Calculated properties

According to r2SCAN, Rb2HfGeO5 in Cmcm has a theoretical least direct gap of 4.69 eV. At the r2SCAN+U level, 2H-BaNiO3 shows a theoretical least direct gap of 2.00 eV. According to HSE06, Ca4Zn2As2Te3 in #164 has a theoretical least direct gap of 1.07 eV, a theoretical band gap with spin-orbit coupling of 0.87 eV, a density of 4.60 g/cm³ and an energy above competing phases of 25 meV/atom. Experiment gives WS2 (P63/mmc) a smallest direct gap of 1.98 eV (300 K, A exciton transition energy, exciton binding not added). According to HSE06, 2H-WS2 in #194 has a theoretical least direct gap of 2.29 eV. Measurements on SnS (orthorhombic, Pnma) find a smallest direct gap of 1.3 eV (bulk). According to HSE06, SnS in #198 has a theoretical least direct gap of 2.16 eV. As measured, LiBr (Fm-3m) has a band gap of 7.95 eV (NaCl structure). According to HSE06, rocksalt LiBr has a theoretical least direct gap of 6.31 eV. According to HSE06, NaSr4GaAs2Te3 in #66 has a theoretical least direct gap of 1.76 eV and a theoretical band gap with spin-orbit coupling of 1.67 eV. Experimentally, CdAl2S4 (I-4) has a band gap of 3.82 eV (single crystal, 295 K, transmittance and reflectance). Experimentally, CdAl2S4 (tetragonal, I-4) has a band gap of 4.2 eV (approximate). At the HSE06 level, CdAl2S4 in #164 shows a theoretical least direct gap of 2.47 eV and a theoretical band gap with spin-orbit coupling of 2.45 eV.